Computed values

Q: What does DFT-PBEsol give for SnTbAs (space group P-6m2)?
A: The heat of formation is -0.6 eV/atom.

In experiments on TaCuS3 (Pnma), a = 9.49, b = 3.53, c = 11.82 Å (diffraction, on the paper's own axes).
Q: What does DFT-PBEsol give for TaCuS3 (space group Pnma) (+1.2% (001) biaxial strain)?
A: The length of lattice vector a is 9.494 Å, the unit-cell parameter b is 3.510 Å, the lattice constant c is 11.58 Å, the density is 5.864 g/cc, the average nearest-neighbor distance ⟨dNN⟩ is 2.270 Å and the distance from sulfur to the closest atom in its first coordination shell is 2.259 Å.

Q: What does DFT-PBEsol give for ZnCdS2 (space group R3m) ([0001] axis strained uniaxially by -2.4%)?
A: The electron effective mass m* is 0.14 m_0.

Q: What does MACE-MPA-0 (machine-learned potential) give for Sc2In2AlN5 (space group R3m)?
A: The elastic stiffness constant C44 is 90.61 GPa, the Voigt-Reuss-Hill Poisson ratio ν_VRH is 0.268, the longitudinal sound speed in the polycrystalline material is 7.375 km s⁻¹, the aggregate shear-wave velocity VS is 4.150 km s⁻¹ and the Debye temperature from elastic wave velocities is 609.4 K.

Task: estimate the LAK result for Pd4ZrTe5Se5 (space group P3m1) (remark: doubtful: it includes the strain energy of another functional's geometry).
Answer: heat of formation -0.3 eV/atom

Q: What does DFT-PBEsol give for InGaZnO4 (IGZO) (space group R3m) ([0001] axis strained uniaxially by -1.5%)?
A: The mean ε_trans is 0.503 %.

Task: estimate the DFT-PBE result for SnSi3 (space group P3m1) (-1.6% (0001) biaxial strain).
Answer: εzz (z normal to the (0001) plane) 0.588 %

Q: What does HSE06@PBE give for CdMgGe2O6 (space group R3)?
A: The calculated Eg^dir is 3.970 eV.